Calculated properties

Within r²SCAN, vacancy-ordered double perovskite cesium hexachlorostannate(IV) is found to have a volume per atom of 32.0 Å^3/atom. As measured, it has a volume of 30.97 Å³/atom (diffraction). Within MACE-MPA-0 (machine-learned potential), LaBiTe3 (space group Cmcm) is found to have a volume per atom of 35.1 Å^3/atom. Within GGA-PBEsol, VTa$_{2}$NbS$_{8}$ (space group Pmmm, #47) is found to have a volume per atom of 19.2 Å^3/atom. Cr$_{3}$Mn$_{3}$Zn$_{2}$C$_{2}$ (space group P-4m2, #115) was studied in SevenNet-0 (machine-learned potential), where its volume per atom equals 11.5 Å^3/atom. EuCu$_{2}$P$_{4}$ (space group Fddd, #70) was studied in PBE+U, where its volume per atom equals 18.3 Å^3/atom. Within GGA-PBE, BC8 elemental tin (at 2.5 GPa) is found to have a volume per atom of 31.3 Å^3/atom. Experiment gives Sn (I41/amd) at ambient pressure a volume of 27.05 Å³/atom (diffraction). Within GGA-PBE, GdCo$_{2}$Si$_{2}$ (space group I4/mmm, #139) is found to have a volume per atom of 14.9 Å^3/atom. Mo$_{6}$SbS$_{8}$ (space group R-3, #148) was studied in r²SCAN, where its volume per atom equals 18.5 Å^3/atom. Within PET-OMat-S (machine-learned potential), HfMoWTiO$_{8}$ (space group Pmmm, #47) (remark: doubtful: it relaxed to a cell whose proportions differ from the given one's by over 8%) is found to have a volume per atom of 12.0 Å^3/atom. Within rev-vdW-DF2, AlGaN2 (space group C2/m) is found to have a volume per atom of 15.5 Å^3/atom. Nb2Ru3Co3 (space group P-4m2) (+1% uniaxial strain along [100]) was studied in r²SCAN, where its volume per atom equals 13.2 Å^3/atom. Within SevenNet-0 (machine-learned potential), BaPbZrNbO$_{6}$ (space group P4mm, #99) is found to have a volume per atom of 14.7 Å^3/atom. CsYNi$_{4}$As$_{4}$ (space group C2/m, #12) was studied in GGA-PBE, where its volume per atom equals 21.4 Å^3/atom. zinc germanium dinitride (ZnGeN$_{2}$) (space group R3m, #160) was studied in r²SCAN, where its volume per atom equals 11.5 Å^3/atom. Measurements on ZnGeN2 (Pna21) find a volume of 11.40 Å³/atom (diffraction). Within PET-MAD-S 1.6 (machine-learned potential), WMo$_{2}$N$_{3}$ (space group C2/m, #12) (biaxially strained by +3% in the (001) plane) is found to have a volume per atom of 10.3 Å^3/atom. Within GFN1-xTB (tight binding), GeSi7 (space group Cm) is found to have a volume per atom of 22.3 Å^3/atom. Within rigid-ion Morse (force field), rutile-type ZrO2 (space group P42/mnm) (+0.5% biaxial strain in the (001) plane) is found to have a volume per atom of 12.9 Å^3/atom. Measurements on unstrained ZrO2 (P21/c) find a volume of 11.88 Å³/atom (diffraction). Within GGA-PBE, AuAlAsI (space group R3m) (-0.8% biaxial strain in the (0001) plane) is found to have a volume per atom of 28.1 Å^3/atom. Within GGA-PBEsol, lithium auride (LiAu) (space group P2/m, #10) is found to have a volume per atom of 15.0 Å^3/atom. Within GGA-PBEsol, Ti$_{3}$Nb$_{2}$CN$_{4}$ (space group R3m, #160) (+2% [0001] uniaxial strain) is found to have a volume per atom of 10.0 Å^3/atom. Within vdW-DF-C09, CsKTeCl$_{6}$ (space group F-43m, #216) (biaxially strained by +1.5% in the (111) plane) is found to have a volume per atom of 28.4 Å^3/atom. Within SevenNet-0 (machine-learned potential), CrTiZrN3 (space group Imm2) (+1% biaxial strain in the (001) plane) is found to have a volume per atom of 10.5 Å^3/atom. Within PET-OMAD-S (machine-learned potential), Pb$_{4}$GeSe$_{3}$Te$_{2}$ (space group Cm, #8) is found to have a volume per atom of 29.1 Å^3/atom. CsMgI3 (space group P63/mmc) was studied in GGA-PBEsol, where its volume per atom equals 38.4 Å^3/atom.